Simulation summary

SiO2 (P6222), +2.4% biaxial strain in the (10-10) plane; GLLB-SC (remark: doubtful: the differences between the cells may be largely numerical noise or rounding); directional harmonic mean hole mass ⟨1/mh*⟩⁻¹ 2.775 m₀
cubic Li₂RhGa (F4̄3m); PW91; D(E) averaged from about 0.2 eV below to about 0.2 eV above EF 0.339 states/eV per atom; mean magnitude of the group velocity on the Fermi surface 7.626 10⁵ m/s
orthorhombic MgZnF₄ (Cmmm); GGA-PBE (remark: without LO-TO splitting); highest Γ-point phonon frequency 491 cm-1
Cs2Sn2Cl3Br3 (Pmm2), -1.2% biaxial strain in the (001) plane; HSE; calculated band gap 1.24 eV [lab value: unstrained CsSnCl1.5Br1.5 (alloy, Pm-3m): band gap 2.26 eV (diffuse reflectance)]
Sb2SeTe2, sheet, +3% biaxial strain in its plane; GGA-PBEsol (remark: doubtful); IP 5.63 eV
trigonal InSc₂N₃ (P3̄m1), +0.8% isotropic strain within the (0001) plane; GGA-PBE; εzz (z normal to the (0001) plane) -0.391 %
rhombohedral Hf₂Nb₃N₅ (R3̄m), under 5 GPa pressure; GGA-PBE; D(E) averaged from about 0.2 eV below to about 0.2 eV above EF 0.394 states/eV per atom
orthorhombic Fe₃C₂ (Pnma); GGA-PBE; volume 8.4 Å³ per atom
CoAgSi2 (Pmn21), at 6 GPa; MACE-MPA-0 (machine-learned potential) (remark: doubtful: it relaxed to a cell whose proportions differ from the given one's by over 8%); volume 13.6 Å³ per atom
hexagonal TaZrN₂ (P6̄m2); PET-MAD-S 1.6 (machine-learned potential); elastic modulus C44 175.9 GPa; Poisson's ratio from the Hill-averaged bulk and shear moduli 0.189; polycrystalline longitudinal elastic wave velocity vl 6.568 km/s; shear sound speed (polycrystalline) 4.066 km/s; θD from the mean sound velocity 596.6 K
cubic LaNiO₃ (Pm3̄m); MACE-MPA-0 (machine-learned potential); volume 11.7 Å³ per atom [lab value: LaNiO3 (R-3c): volume 11.25 Å³/atom (diffraction)]
hexagonal TaCr₂ (P6₃/mmc), under biaxial strain of +2.4% in the (112̄0) plane, other dimensions fixed; GGA-PBE; D(E) averaged from about 0.4 eV below to about 0.4 eV above EF 1.006 states/eV per atom; strain energy per atom 25.29 meV per atom; half-trace of the in-plane stress tensor (compression negative) 11.70 GPa
trigonal Cd₄Hg₄Te₇Se (P3m1), under biaxial strain of +2.4% in the (101̄0) plane, other dimensions fixed; GGA-PBEsol; strain energy per atom 10.22 meV per atom; half-trace of the in-plane stress tensor (compression negative) 2.031 GPa
fluorite-type Al₂Au; PET-OMat-S (machine-learned potential); lowest zone-center optical phonon frequency (negative if imaginary) 202.8 cm-1
hexagonal WMo₃S₈ (P6̄m2); rev-vdW-DF2; elastic modulus C13 11.06 GPa; elastic modulus C33 52.77 GPa; elastic modulus C44 17.32 GPa; Poisson's ratio from the Hill-averaged bulk and shear moduli 0.213
rhombohedral MoSeTe (R3m); PBE+D3(BJ); elastic modulus C33 62.24 GPa; elastic modulus C44 28.08 GPa; directional harmonic mean hole mass ⟨1/mh*⟩⁻¹ 1.054 m₀